| Crystal | Symmetry | Case | Theory | Remark | Result | measured |
|---|---|---|---|---|---|---|
| TiVGeSi3 | C2 | - | PBE | - | shortest distance from Ti to its first shell of neighbours 2.542 Å; longest distance from Ti to its first shell of neighbours 2.816 Å | - |
| orthorhombic FeNiB2 | Pmn21 | strained +4.5% in shear between [001] and [010] | PET-MAD-S 1.6 (machine-learned potential) | - | energy relative to the unstrained cell 5.453 meV/atom; shear stress 5.030 GPa | - |
| trigonal CuGe2ZrO5 | P3m1 | - | PBE | - | density of states within about 0.2 eV of the Fermi level 0.222 states/eV per atom | - |
| Co8Ge5Si3 | R3 | at 9 GPa | PET-MAD-S 1.6 (machine-learned potential) | - | volume 11 Å³/atom | - |
| rhombohedral InAlPSb | R3m | - | PBE | - | density 5.406 g/cm³; mean distance to the nearest neighbour 2.695 Å; lattice constant a 3.805 Å; lattice constant c 21.65 Å; mean distance from the P site to its 6 nearest neighbours 2.671 Å | - |
| tetragonal Ba2LaAu3O6 | P4/mmm | - | r2SCAN+rVV10 | doubtful | density of states within about 0.4 eV of the Fermi level 0.089 states/eV per atom | - |
| CoAu | R-3m | - | PBEsol | - | formation energy 0.3 eV/atom | - |
| monoclinic Li2ScBiS4 | C2/m | - | vdW-DF | - | hole mass (harmonic mean over directions) 0.749 m_e | - |
| monoclinic Sn3Sb2Te6 | C2/m | - | PBEsol | - | density of states within about 0.4 eV of the Fermi level 0.345 states/eV per atom | - |
| rhombohedral ScAlN2 | R-3m | uniaxially strained by +1% along [11-20] | optB88-vdW | - | hole mass (harmonic mean over directions) 0.493 m_e; energy relative to the unstrained cell 1.136 meV/atom; uniaxial stress, positive in tension 3.583 GPa | - |
| thortveitite-type scandium disilicate | - | - | MACE-MPA-0 (machine-learned potential) | - | volume 12 Å³/atom | volume 11.47 Å³/atom (diffraction) |
| InCr3O4Cl4 | - | 2D sheet, isotropic in-plane strain of +1.5% | PBEsol | - | magnetic moment 0.8 μB/atom | - |